Computed values

crystal	symmetry	method	remark	result	experiment
orthorhombic K2AgSb	#63	r²SCAN+rVV10	-	mean atomic volume 33.3 Å³ per atom	K2AgSb (C2221): volume 33.97 Å³/atom (diffraction)
monoclinic FeAl3O6	#7	r²SCAN+U	-	site magnetic moment (max.) 3.90 μ_B; saturation magnetisation μ_0M_s 0.00 T; energy change from FM to the most stable non-FM ordering -106 meV per magnetic atom	-
orthorhombic BaCa2F6	#71	r2SCAN meta-GGA	-	mean atomic volume 15.4 Å³ per atom	-
Ta2WOs	Fm-3m	r2SCAN meta-GGA	-	bulk modulus B 287 GPa	-
KTcCuH9	Amm2	r2SCAN meta-GGA	-	net Bader charge of hydrogen -0.25 e	-
Na7NbSiSe8	P1	r2SCAN meta-GGA	-	ΔHf -1.14 eV/atom	-
orthorhombic RbSc2F7	#65	r²SCAN+rVV10	-	ΔHf -4.10 eV/atom	-
Cr2GaN	P63/mmc	r2SCAN meta-GGA	-	mean atomic volume 11.6 Å³ per atom	-
trigonal GdTiSbO6	#149	r²SCAN+U	the magnetic order is undecided	site magnetic moment (max.) 6.88 μ_B; saturation magnetisation μ_0M_s 0.71 T; energy change from FM to the most stable non-FM ordering 0.0 meV per magnetic atom	-
Li6BeO4	P42/nmc	r2SCAN meta-GGA	-	crystallographic density Dx 2.23 g/cm^3; decomposition energy (negative if stable) 24 meV per atom; energy of cohesion 4.38 eV/atom	-
orthorhombic CuPdO2	#47	GGA-PBE	-	magnetic moment per atom 0.00 μ_B/atom	-
trigonal RbLiBeF4	#159	DD-r²SCANH with spin-orbit coupling	-	calculated VBM–CBM gap 13.40 eV	-
monoclinic Tl3PaSe4	#13	r²SCAN+rVV10	-	bulk modulus B 33 GPa	-
Ra2BiO3I	P21/m	HSE06 hybrid DFT	-	calculated minimum direct band gap 4.39 eV	-
Nb3Sb2Te5	I-43m	GGA-PBE	-	crystallographic density Dx 7.92 g/cm^3; decomposition energy (negative if stable) -9 meV per atom; energy of cohesion 4.24 eV/atom	-
hexagonal NaCaCrF6	#182	r²SCAN+U	-	ΔHf -3.44 eV/atom	-